First-principles data

Sb2S2Te [I4/mmm] / LDA (remark: doubtful) / density of electronic states g(E) within roughly 0.2 eV on either side of the Fermi level 0.154 states/eV per atom
ZrSn2GeO8 [I-4] / PBE / E_form -2.00 eV per atom
ordered CoGe0.5Si0.5 [Pmc21], on the lattice of Pd2GeSi / PBEsol / average nearest-neighbor distance ⟨dNN⟩ 2.418 Å / mean Co-site bond distance (CN = 10) 2.700 Å
CdSnS2 [P4mm] / LDA / lowest Γ-point phonon frequency excluding acoustic modes (imaginary reported as negative) -106.0 cm⁻¹
In4GaAlAs6 [P3m1] / PET-OMAD-S (machine-learned potential) / B0 56 GPa
beta-trisilicon tetranitride, -1.5% biaxial strain in the (0001) plane / mBJ / calculated lowest direct band-gap energy E_dir 5.697 eV; vs lab value: unstrained Si3N4 (Fd-3m): band gap = 5.05 eV
ordered Mg0.5Zn0.5O [R-3m], +1% uniaxial strain along [11-20] / PBEsol / static dielectric constant κ 16.8
Ni2ZnC [Fm-3m] / PET-OMat-S (machine-learned potential) / lowest Γ-point phonon frequency excluding acoustic modes (imaginary reported as negative) -282.2 cm⁻¹
In2PbHfO4 [P-3m1] / PBE (remark: doubtful: it includes the strain energy of another functional's geometry) / E_form -1.60 eV per atom
In5GaPAs5 [Cm] / MACE-MPA-0 (machine-learned potential) (remark: without LO-TO splitting) / highest optical phonon frequency at Γ 302 cm⁻¹
CoPdAgIn [F-43m], at 4 GPa / SCAN / density of states at the Fermi level 1.977 states/eV per atom / average vF 1.519 10⁵ m/s / spin polarisation in the vicinity of the Fermi level -85.38 % / highest spin magnetic moment among all atomic sites 1.935 μ_B
PtPd2NiGe4 [Pm] / PET-OMat-S (machine-learned potential) / B0 125 GPa